| compound | space group | system | method | remark | result | observed |
|---|---|---|---|---|---|---|
| AuSr2P | Fm-3m | - | r2SCAN | - | formation energy per atom -1.0 eV per atom | - |
| boron trichloride | P63/m | under 4 GPa | PBEsol+D3 | - | mean atomic volume 19 Å3/atom | BCl3 (P63/m) at ambient pressure: volume 26.21 Å³/atom (diffraction) |
| Ca3BAsO3 | P63/mmc | - | PBEsol | - | K0 68 GPa | - |
| Pt4VTa3 | I4/mmm | - | PBEsol | - | theoretical electronic band gap 0.0 eV | - |
| YPt | P63/mmc | - | LDA | - | density of states N(E) averaged over approximately EF ± 0.2 eV 0.419 states/eV per atom; Fermi-surface average of vF 6.544 10⁵ m/s | - |
| orthorhombic BaSi2 | Pnma | - | HISS | - | theoretical minimum direct band gap 1.604 eV | BaSi2 (Pnma): smallest direct gap 1.39 eV (film, 500 nm, 295 K, direct absorption edge from photocurrent spectrum) |
| AlKRbF5 | Pmmm | [010], [100] shear strain component = +3% | r2SCAN | - | mean nearest-neighbor separation 2.057 Å; minimum distance from Al to its nearest neighbors 1.788 Å; d_max from Al to its first coordination shell 1.860 Å | - |
| Au4Cr | I4/m | - | HSE06 | not the ground state | magnetization M 0.9 Bohr magnetons per atom | - |
| CuRuWNb | Pmm2 | - | HSE06 | - | density of states N(E) averaged over approximately EF ± 0.2 eV 0.593 states/eV per atom; Fermi-surface average of vF 4.184 10⁵ m/s | - |
| InPt2Y | Fm-3m | - | PBEsol | - | lowest optical phonon frequency at Γ (imaginary shown as negative) 58.38 cm^-1 | - |
| PdK2S2 | Cmc21 | - | r²SCAN+D3(BJ)-ATM | - | average electronic part of the relative permittivity 5.048; orientationally averaged refractive index in the long-wavelength limit 2.247 | - |
| indium sulfide bromide | C2/m | - | LDA | doubtful: it includes the strain energy of another functional's geometry | formation energy per atom -0.8 eV per atom | - |
| LaNiGe | P-6m2 | - | r2SCAN | - | density of states N(E) averaged over approximately EF ± 0.2 eV 0.859 states/eV per atom; Fermi-surface average of vF 3.173 10⁵ m/s; Drude plasma energy ħω_p averaged over directions 3.949 eV; basal-plane Drude plasma energy ħω_p 4.606 eV; intraband plasma frequency ωp (E ∥ c) 2.086 eV; orientationally averaged ρλ figure of merit 13.84 10⁻¹⁶ Ω m² | - |
| CdZn3Au4La2 | C222 | - | PBEsol | - | mean atomic volume 21 Å3/atom | - |
| NaF2 | C2/m | - | PBEsol | - | mean atomic volume 13 Å3/atom | - |
| VHfS4 | P2/m | - | HSE06+D3(BJ) | - | lowest optical phonon frequency at Γ (imaginary shown as negative) -39.37 cm^-1 | - |